Calculated properties

Task: estimate the PBEsol result for 3R-CaSi2 (R-3m).
Answer: calculated band gap 0.00 eV
Experiment gives CaSi2 (R-3m) a band gap of 0 eV (3-layer polytype, metallic, no gap).

Q: What does r²SCAN give for orthorhombic Li2InNiF8 (Cmmm, orthorhombic) (at a pressure of 9 GPa)?
A: The maximum site-projected spin moment is 0.887 Bohr magnetons.